DFT results

1. Ca$_3$SbBO$_3$ [No. 194]: DFT (r2SCAN) atomic volume 18.2 Å³/atom
2. Ca$_2$NiWO$_6$ [No. 14]: r2SCAN+U atomic volume 11.5 Å³/atom [expt.: volume = 11.50 Å³/atom (diffraction)]
3. rock-salt VC [Fm-3m]: DFT (r2SCAN) atomic volume 8.9 Å³/atom [expt.: volume = 9.14 Å³/atom (diffraction)]
4. Sc$_3$Te$_4$ [No. 220]: DFT (r2SCAN) atomic volume 26.6 Å³/atom
5. AgIn3Sb2Te2 [P-4m2]: r2SCAN+rVV10 atomic volume 34.1 Å³/atom
6. Cd$_4$ZnTe$_5$ [No. 160]: DFT (r2SCAN) atomic volume 33.8 Å³/atom
7. Sc$_2$In$_3$Al [No. 65]: DFT (r2SCAN) atomic volume 21.4 Å³/atom
8. LaGaBiSb [C2221]: DFT (r2SCAN) atomic volume 29.1 Å³/atom
9. MgIn$_2$GeN$_4$ [No. 121]: r2SCAN+rVV10 atomic volume 13.5 Å³/atom
10. FeNi$_8$ [No. 139]: DFT (r2SCAN) atomic volume 10.6 Å³/atom
11. BaV$_2$O$_6$ [No. 21]: DFT (r2SCAN) atomic volume 15.8 Å³/atom
12. Sc2MgN [P63/mmc]: DFT (r2SCAN) atomic volume 17.8 Å³/atom
13. Cs$_2$TeO$_4$ [No. 62]: r2SCAN+rVV10 atomic volume 22.9 Å³/atom
14. Ag2MgSiTe4 [I-42m]: r2SCANh atomic volume 31.2 Å³/atom
15. AcHg$_2$O [No. 11]: DFT (r2SCAN) atomic volume 24.9 Å³/atom
16. CaNi3 [R-3m]: r2SCAN+rVV10 atomic volume 14.0 Å³/atom
17. PdAu$_2$Ga$_3$ [No. 26]: DFT (r2SCAN) atomic volume 16.8 Å³/atom
18. HfNi$_2$Si$_3$ [No. 139]: DFT (r2SCAN) atomic volume 13.8 Å³/atom
19. Th$_3$Co$_2$Sn$_7$ [No. 65]: DFT (r2SCAN) atomic volume 23.8 Å³/atom
20. Ti$_3$Ru$_4$Si [No. 229]: DFT (r2SCAN) atomic volume 13.8 Å³/atom
21. Co$_6$Ge$_2$B [No. 38]: DFT (r2SCAN) atomic volume 10.7 Å³/atom
22. AsSe$_2$ [No. 5]: r2SCAN+rVV10 atomic volume 26.5 Å³/atom
23. Cs2Hf3Se6 [C2/m]: r2SCAN+rVV10 atomic volume 29.1 Å³/atom
24. Zn$_2$InGaO$_5$ [No. 194]: hybrid DFT (HSE06) atomic volume 11.8 Å³/atom